Computed values

| Formula | Space group | System | Method | Result | experiment |
|---|---|---|---|---|---|
| GaTe | - | sheet, +3% biaxial strain in its plane | DFT (PBEsol) | total energy per atom referenced to zero strain 14.01 meV/atom; average in-plane stress (tensile positive) 2.007 N/m | - |
| InGa2AlP4 | P-4m2, tetragonal | +4.5% uniaxial strain along [001], other dimensions held | HSE06@PBE | calculated band gap 1.9 eV | - |
| mercury chromium sulfide | Fd-3m, cubic | +1% uniaxial strain along [001] | CHGNet 0.3.0 (machine-learned potential) | mean atomic volume 20 A^3/atom | - |
| Ga2BP3 | Cc, monoclinic | - | PET-OMAD-S (machine-learned potential) | compression modulus 100 GPa | - |
| ordered Sn0.5Si0.5O2 | P2, monoclinic | - | HSE06@PBE | calculated band gap 4.5 eV | - |
| Ti3O | P312 | - | DFT (PBEsol) | mean atomic volume 13 A^3/atom | Ti3O (P-31c): volume 13.72 Å³/atom (diffraction) |
| PbH2 | P42/mnm | at 16 GPa | DFT (PBEsol) | mean atomic volume 12 A^3/atom | - |
| TiWO4 | I-4m2, tetragonal | - | r2SCAN meta-GGA | ΔHf -2.6 eV atom⁻¹ | - |
| barium manganite | R3m, rhombohedral | +4.5% biaxial strain in the (0001) plane | optB88-vdW | calculated band gap 1.3 eV | - |
| VReS4 | - | sheet, +4.5% uniaxial strain along a shortest lattice vector, other dimensions held | DFT (PBE) | mean distance to the closest neighbouring atom 2.361 angstrom; z_max − z_min of the atomic positions 3.020 angstrom; minimum first-shell distance around S 2.352 angstrom; maximum first-shell S–neighbour separation r_max 2.407 angstrom | - |
| Sb2Se2Te | R-3m, rhombohedral | +2% biaxial strain in the (0001) plane | HSE06@PBE | calculated band gap 0.4 eV | - |
| KAgGeF6 | F-43m, cubic | - | r2SCAN meta-GGA | calculated band gap 2.7 eV | - |